Calculated properties

trigonal CaSr2Bi2 in No. 164 | PBEsol | compression modulus: 30 GPa
rhombohedral GeTe, +1% (0001) biaxial strain | PBEsol | modulus of rigidity (Hill average): 30.21 GPa | E_VRH: 73.16 GPa | second-order elastic constant C11: 101.1 GPa | second-order elastic constant C12: 16.85 GPa | second-order elastic constant C13: 24.72 GPa; vs lab value: unstrained GeTe (R3m): shear modulus 23.4 GPa (ultrasonic pulse-echo time of flight); unstrained GeTe (rhombohedral, R3m): Young's modulus 58.5 GPa (ceramic, 300 K, derived from ultrasonic sound velocities)
cubic TiCu2Pt in No. 225 | WC | near-Fermi-level density of states (DOS, window half-width ≈ 0.2 eV): 1.104 states/eV per atom | average Fermi velocity: 2.898 10⁵ m/s
rock-salt PbTe in No. 225 | LDA | calculated energy gap: 0.66 eV; vs lab value: band gap 0.32 eV (298 K)
α-MoB2 in No. 191, external pressure of 5 GPa | PBEsol (remark: without LO-TO splitting) | maximum zone-center phonon frequency (no LO-TO splitting): 866 cm^-1
B2 CoAl in Pm-3m, at 3 GPa | EAM (force field) (remark: without LO-TO splitting) | maximum zone-center phonon frequency (no LO-TO splitting): 389 cm^-1
cubic ZrPtGe in No. 216 | GW (G₀W₀@PBE) | calculated energy gap: 1.52 eV
rock-salt LiBr in No. 225 | PET-OMAD-S (machine-learned potential) | average volume per atom: 19.8 Å3/atom; vs lab value: volume 20.81 Å³/atom (diffraction)
AlB2-type TiB2 | r²SCAN | wavenumber of the lowest-lying optical phonon at the Brillouin zone centre (negative if imaginary): 520.1 cm^-1 | 300 K lattice-scattering resistivity in the basal plane: 6.399 micro-ohm cm | phonon-induced electrical resistivity in the c direction at 300 K: 8.089 micro-ohm cm | dimensionless electron–phonon coupling λ_el-ph: 0.126 | conduction-electron mean free path at 300 K: 37.45 nm; vs lab value: resistivity 6.6 μΩ cm (single crystal, 298 K, four-point ac impedance), resistivity 6.5 μΩ cm (single crystal, along c, 293 K)
niccolite (NiAs) | PBEsol | average volume per atom: 13.9 Å3/atom; vs lab value: volume 14.07 Å³/atom (diffraction)
rock-salt LaS in No. 225 | PBEsol | near-Fermi-level density of states (DOS, window half-width ≈ 0.2 eV): 0.558 states/eV per atom | average Fermi velocity: 7.068 10⁵ m/s | free-carrier plasma energy averaged over all directions: 5.870 eV | product of resistivity and electron mean free path, averaged over directions: 10.91 10⁻¹⁶ Ω m²
cubic NbIr3 in No. 221 | PBEsol | near-Fermi-level density of states (DOS, window half-width ≈ 0.2 eV): 0.393 states/eV per atom | average Fermi velocity: 6.119 10⁵ m/s | modulus of rigidity (Hill average): 223.1 GPa | E_VRH: 551.1 GPa | second-order elastic constant C11: 571.1 GPa | second-order elastic constant C12: 235.3 GPa
trigonal TiSiC2 in No. 156 | PBEsol | Debye characteristic temperature from elastic data: 685.4 K
calcite LuBO3 in No. 167 | PET-OMAD-S (machine-learned potential) | compression modulus: 110 GPa
TaNbGe2 in P-6m2 | r²SCAN | crystallographic density D_x: 7.951 g/cc | average nearest-neighbor distance ⟨d_NN⟩: 2.548 angstrom | length of lattice vector a: 4.453 angstrom | unit-cell parameter c: 5.097 angstrom | average nearest-neighbor distance at the 5-coordinate Ge site: 2.562 angstrom
rhombohedral Ba2CuO2Cl in No. 166, [0001] axis strained uniaxially by +1.5% | PET-MAD-S 1.6 (machine-learned potential) | wavenumber of the lowest-lying optical phonon at the Brillouin zone centre (negative if imaginary): 53.55 cm^-1 | average κ_L at 300 K: 3.369 W m⁻¹ K⁻¹ | κ_ph(300 K) perpendicular to the c axis: 3.816 W m⁻¹ K⁻¹ | κ_L,c(300 K): 2.474 W m⁻¹ K⁻¹ | orientation-averaged phonon thermal conductivity at 300 K for isotopically pure material: 3.396 W m⁻¹ K⁻¹